First-principles data

| formula | symmetry | system | functional | calculated band gap [eV] | expt. |
|---|---|---|---|---|---|
| Ba2MgF6 | I4/mmm | (100) surface, 6.0 Å film | DFT (r2SCAN) | 6.72 | - |
| HfW3C4 | C2/m | (010) surface, 4.7 Å film | DFT (r2SCAN) | 0.00 | - |
| Lu2MoO6 | I-42m | (101) surface, 11.6 Å film | HISS | 5.39 | - |
| LaAuS2 | C2/m | (010) surface, 4.6 Å film | HSE03 | 3.07 | - |
| Hf5MoRu4 | P4/mmm | (101) surface, 9.5 Å film | r²SCAN+SOC | 0.00 | - |
| SrBi2O6 | P63/mcm | (10-11) surface, 6.6 Å film | rev-vdW-DF2 | 0.89 | bulk SrBi2O6 (PbSb2O6 type, P-31m): band gap 1.93 eV |
| WSeTe | C2/m | sheet, 2 layers | HSE06+D3(BJ) | 0.00 | - |
| (0 0 1) Rb2CuCl2Br2 surface | Cmce, #64 | 7.1 Å thick film | DFT-PBEsol | 0.47 | bulk Rb2CuCl2Br2 (Cmce): optical gap 1.88 eV (powder, called the band gap by the source) |
| (1 1 0) MoMn2Ga surface | Fm-3m, #225 | 6.2 Å thick film | PBEsol+DMFT | 0.00 | - |
| Hf3Rh2NiGa3 | P-62m, #189 | - | r²SCAN+rVV10 | 0.00 | - |
| Hf3Cu | P4/mmm | (110) surface, 11.0 Å film | DFT-PBEsol | 0.00 | - |
| (1 1 0) Cs2KIrF6 surface | Fm-3m, #225 | 6.4 Å thick film | hybrid DFT (HSE06) | 3.37 | - |
| CaHg2 | P6/mmm | (11-20) surface, 7.3 Å film | hybrid DFT (HSE06) | 0.00 | - |
| (0 0 1) Mg2GaAl2 surface | P2/m, #10 | 20.7 Å thick film | hybrid DFT (HSE06) | 0.00 | - |
| HfNi2As2 | P-3m1, #164 | - | hybrid DFT (HSE06) | 0.00 | - |
| ordered Sr2Si0.5Ge0.5O4 | Pc, #7 | - | mBJ | 6.19 | - |